DFT results

[PET-MAD-S 1.6 (machine-learned potential)] CaRbSb [#129]: volume = 41 Å³ per atom
[LDA] Ga3N2Sb [#119]: volume = 16 Å³ per atom
[vdW-DF-cx] wurtzite ZnO [P63mc], +2.25% uniaxial strain along [0001]: volume = 12 Å³ per atom [experiment: unstrained ZnO (P63mc): volume 11.90 Å³/atom (293 K, diffraction)]
[MACE-MPA-0 (machine-learned potential)] GeO2 [#9]: volume = 17 Å³ per atom [experiment: GeO2 (P42/mnm): volume 9.21 Å³/atom (diffraction)]
[r²SCAN] beta-CuPd, at 20 GPa: volume = 12 Å³ per atom [experiment: CuPd (Pm-3m) at ambient pressure: volume 13.34 Å³/atom (diffraction)]
[GFN1-xTB (tight binding)] InP, +0.75% (111) biaxial strain: volume = 27 Å³ per atom [experiment: unstrained InP (F-43m): volume 25.03 Å³/atom (diffraction)]
[r²SCAN] TaW [#221]: volume = 17 Å³ per atom
[PET-MAD-S 1.6 (machine-learned potential)] ordered In0.25Ga0.25Al0.5N [#82]: volume = 12 Å³ per atom
[MACE-MPA-0 (machine-learned potential)] rocksalt LaP, +0.75% strain applied along the [001] axis: volume = 28 Å³ per atom [experiment: unstrained LaP (Fm-3m): volume 27.34 Å³/atom (diffraction)]
[PBEsol] C2TaV [#160]: volume = 12 Å³ per atom
[PBEsol] CsO [#71], -1.2% (001) biaxial strain: volume = 25 Å³ per atom [experiment: unstrained CsO (Immm): volume 26.11 Å³/atom (diffraction)]
[WC] PbSn3Te4 [#221]: volume = 32 Å³ per atom